First-principles data

Sb₂Se₂Te (R3m, no. 160), 2D sheet, 3 layers thick | HSE06@PBE (remark: doubtful) | conduction band minimum below the vacuum level: 5.17 eV
β-HgS, (110) surface plane, d_slab = 6.2 Å | PBEsol | conduction band minimum below the vacuum level: 4.67 eV
YBi2SbS6 (Cm), sheet, 2 layers | PBE+rVV10L (remark: doubtful) | conduction band minimum below the vacuum level: 4.85 eV
LuF₃ (P3̄m1, no. 164), (101̄0) surface plane, d_slab = 13.2 Å | PBEsol | conduction band minimum below the vacuum level: 1.98 eV
cubic CdF₂, (111) surface plane, d_slab = 19.0 Å | PBE0@PBE | conduction band minimum below the vacuum level: 4.59 eV [measured: CdF2 (fluorite, Fm-3m): electron affinity = 4 eV (single crystal, photoemission yield)]
cubic ZrOS, (001) surface plane, d_slab = 11.3 Å | HSE06@PBE | conduction band minimum below the vacuum level: 2.12 eV
AgInSTe (R3m, no. 160), (112̄0) surface plane, d_slab = 4.0 Å | PBEsol | conduction band minimum below the vacuum level: 3.35 eV
GaSe, Se-site Te in a sheet, 1 in every 18 substituted | PBEsol (remark: doubtful) | conduction band minimum below the vacuum level: 3.83 eV
wurtzite InN, (101̄0) surface plane, d_slab = 6.1 Å | PBE+D3 | conduction band minimum below the vacuum level: 4.42 eV [measured: InN (P63mc): electron affinity = 5.8 eV]
CdCl₂ (R3̄m, no. 166), 2D sheet, layer count 1 | HSE06 | conduction band minimum below the vacuum level: 3.69 eV
MgFeF4, (100) film, about 10 Å thick ({110} on the underlying tetragonal axes) | r²SCAN | conduction band minimum below the vacuum level: 4.96 eV
B3As2Sb (P3m1), (11-20) surface, 7.0 Å film | r²SCAN | conduction band minimum below the vacuum level: 4.64 eV
Li₂HfF₆ (P3̄1m, no. 162), (101̄0) surface plane, d_slab = 12.9 Å | PBEsol | conduction band minimum below the vacuum level: 1.19 eV
WMoS₂Se₂ (Cm, no. 8), 2D sheet, layer count 1 | PBE+D3(BJ) (remark: doubtful) | conduction band minimum below the vacuum level: 3.57 eV
NiTiCl₆ (R3, no. 146), 2D sheet, layer count 1 | PBE | conduction band minimum below the vacuum level: 5.58 eV
beta-Si₃N₄, (0001) surface plane, d_slab = 4.4 Å | LDA | conduction band minimum below the vacuum level: 4.85 eV [measured: Si3N4 (amorphous): electron affinity = 2.1 eV]
GaAl₂As₃ (Imm2, no. 44), (010) surface plane, d_slab = 12.2 Å | SCAN | conduction band minimum below the vacuum level: 4.06 eV
anosovite-type Ta₃N₅, (001) surface plane, d_slab = 15.4 Å | optB88-vdW | conduction band minimum below the vacuum level: 3.67 eV
stishovite (SiO2) (P42/mnm), (110) surface, 8.9 Å film | HSE06@PBE | conduction band minimum below the vacuum level: 3.42 eV [measured: SiO2 (phase not stated): electron affinity = 0.9 eV]
SiSn (F-43m), (110) surface, 12.7 Å film, hydrogen-capped | PBEsol | conduction band minimum below the vacuum level: 3.56 eV
In₂NCl (Pmn2₁, no. 31), 2D sheet, layer count 1 | LDA | conduction band minimum below the vacuum level: 4.91 eV
BN (P6̄m2, no. 187), 2D sheet, 4 layers thick | HSE06@PBE (remark: doubtful) | conduction band minimum below the vacuum level: 1.04 eV [measured: BN (cubic, F-43m): electron affinity = -0.3 eV]
Bi2InSbS2Te4 (Pm), sheet, 1 layer | r2SCAN+D4 (remark: doubtful) | conduction band minimum below the vacuum level: 4.34 eV
Zn₃SSeTe (P3m1, no. 156), (112̄0) surface plane, d_slab = 6.1 Å | PBE | conduction band minimum below the vacuum level: 3.70 eV
CdBe₄S₃Se₂ (R3m, no. 160), (112̄0) surface plane, d_slab = 7.2 Å | HSE06 | conduction band minimum below the vacuum level: 2.89 eV
gamma-SnF₂ (P4₁2₁2, no. 92), (001) surface plane, d_slab = 6.2 Å | PBEsol | conduction band minimum below the vacuum level: 2.96 eV
InS (P6₃/mmc, no. 194), 2D sheet, 2 layers thick | r2SCAN+rVV10 | conduction band minimum below the vacuum level: 4.52 eV
ZnSnO3 (C2/m), (001) surface, 22.6 Å film | PBEsol | conduction band minimum below the vacuum level: 6.11 eV
InYAl₂N₄ (P3m1, no. 156), (112̄0) surface plane, d_slab = 8.5 Å | PBE | conduction band minimum below the vacuum level: 3.05 eV
wurtzite CdS (P6₃mc, no. 186), (112̄0) surface plane, d_slab = 10.5 Å | r²SCAN | conduction band minimum below the vacuum level: 4.23 eV [measured: CdS (P63mc): electron affinity = 4.8 eV (single crystal, photoemission)]
ordered Mo₀.₅W₀.₅S₂ (Cm, no. 8), 2D sheet, layer count 1 | SCAN | conduction band minimum below the vacuum level: 4.13 eV
In5P4As (I-4m2), (100) surface, 4.2 Å film | LDA | conduction band minimum below the vacuum level: 3.84 eV